Simulation summary

Q: What does PBEsol give for Sc5PSe4 (space group #87) (uniaxial [100] strain of +0.8%)?
A: The volume is 19.5 Å³/atom.

Q: What does r²SCAN give for Pd7Ni (space group #225) (moments aligned ferromagnetically) (remark: doubtful)?
A: The energy of formation is 0.03 eV/atom.

Task: estimate the G0W0+BSE result for Br (space group Cmce).
Answer: binding energy of the lowest direct exciton 0.722 eV and refractive index at 589 nm with excitons 2.648

Q: What does PBEsol give for CrB3 (space group #166)?
A: The density of states within about 0.2 eV of the Fermi level is 0.362 states/eV per atom.

Q: What does r²SCAN give for LaRhPtSi2 (space group #129)?
A: The density is 9.158 g/cm³, the mean distance to the nearest neighbour is 2.603 Å, the lattice constant a is 4.231 Å, the lattice constant c is 9.988 Å and the mean distance from the Rh site to its 4 nearest neighbours is 2.447 Å.

Task: estimate the PBEsol result for ZrNbMn4 (space group F-43m) (spins tetrahedral).
Answer: volume 13.2 Å³/atom

Q: What does r²SCAN give for Co2Ru2NiAg (space group Amm2)?
A: The computed band gap is 0.00 eV.

Q: What does r2SCAN+D3(BJ) give for TiSn2NbS8 (space group #156)?
A: The bulk modulus is 40 GPa.

Task: estimate the r²SCAN result for Hf2NbFe4Ge4 (space group #71).
Answer: density of states within about 0.4 eV of the Fermi level 0.554 states/eV per atom, spin polarisation near the Fermi level -34.40 % and largest spin moment on one atom 2.230 μB

Task: estimate the HISS result for La2Fe2SiGe3 (space group #2).
Answer: computed band gap 0.00 eV

As measured, FePt (P4/mmm) has a net moment of 1.7 μB/atom.
Task: estimate the OFR2 result for fct FePt.
Answer: net moment 1.64 μB/atom

Task: estimate the r²SCAN result for Ti3SbO2 (space group P-3m1) (at 12 GPa).
Answer: change in volume -6.004 %

Task: estimate the AM05 result for Ti6C5S (space group #12) (remark: doubtful: it includes the strain energy of another functional's geometry).
Answer: energy of formation -0.98 eV/atom

Task: estimate the r²SCAN result for Gd2Ag2In (space group #127).
Answer: bulk modulus 70 GPa

Q: What does WC give for NiCu4Al2 (space group #166) (uniaxial [11-20] strain of +2.4%)?
A: The density of states within about 0.2 eV of the Fermi level is 0.368 states/eV per atom.

Task: estimate the r²SCAN result for Sc3Y2Ga2N7 (space group #160).
Answer: volume 11.8 Å³/atom

Task: estimate the PBEsol+DMFT result for Nb4WCr3N4 (space group #38).
Answer: largest lasting moment of a d shell in the paramagnet 0.098 μB, largest instantaneous moment of a d shell 1.945 μB and mass enhancement of the quasiparticles 1.175

Task: estimate the rev-vdW-DF2 result for Nb2W2S5Se3 (space group #156) (pressure: 3 GPa).
Answer: density of states within about 0.4 eV of the Fermi level 0.455 states/eV per atom

Q: What does HSE06 give for Be2Mg3Se2Te3 (space group R3m) (-1% biaxial strain in the (0001) plane)?
A: The computed band gap is 2.19 eV.

Task: estimate the PBEsol result for KInS2 (space group #33).
Answer: hole mass (harmonic mean over directions) 1.017 m_e and median energy of the optical transitions 5.624 eV

Q: What does vdW-DF2 give for Sc5Pt4Li (space group #123)?
A: The density of states within about 0.2 eV of the Fermi level is 0.756 states/eV per atom.

Task: estimate the PBEsol result for Ca3GeO5 (space group #215).
Answer: hole mass (harmonic mean over directions) 2.021 m_e, shear modulus (Hill average) 31.59 GPa, Young's modulus (Hill average) 85.99 GPa, elastic constant C11 126.7 GPa and elastic constant C12 91.15 GPa

Q: What does AM05 give for hexagonal WO3 (space group #191) ([1-100], [0001] shear strain component = +1.12%) (remark: doubtful)?
A: The hole mass (harmonic mean over directions) is 1.802 m_e.

Q: What does r²SCAN give for NiRu3Co2 (space group #38) (+4.5% biaxial strain in (100), no Poisson relaxation)?
A: The net moment is 0.84 μB/atom.

Task: estimate the HSE06 result for Zn2Si2P3Sb (space group C2) (on the lattice of Zn2Si2P3As).
Answer: computed band gap 1.39 eV

Q: What does mBEEF give for high-pressure clinoenstatite (MgSiO3) (+1% equibiaxial strain in (100))?
A: The median energy of the optical transitions is 13.82 eV.

Q: What does HSE06+D3(BJ) give for C6H8N2O2 (space group #14) (pressure: 2 GPa)?
A: The lowest optical phonon at the zone centre (negative if imaginary) is 59.33 cm⁻¹.

Q: What does LDA give for GeNiSi (space group #62) (remark: doubtful: it includes the strain energy of another functional's geometry)?
A: The energy of formation is -0.21 eV/atom.

Task: estimate the MACE-MPA-0 (machine-learned potential) result for NaScAsH (space group #186) (at the lattice parameters of NaAlAsH).
Answer: bulk modulus 53 GPa

Task: estimate the HSE12 result for Pb4Sn3S7 (space group Imm2) (remark: doubtful).
Answer: mean electron mass 0.13 m_e

Task: estimate the r²SCAN result for MgGeSbAs (space group #5).
Answer: computed band gap 0.69 eV

Task: estimate the r²SCAN result for V2NiAl2B2 (space group Cmmm).
Answer: longest distance from V to its first shell of neighbours 2.229 Å